First-principles data

Crystal  Space group  Case  Method  Calculated band gap [eV]  experimental value
(100) orthorhombic Co2LaAsN surface  #63  3.7 Å film  DFT-HSE06  0.00  bulk Co2LaAsN (Cmcm): band gap 0 eV (metallic, no gap)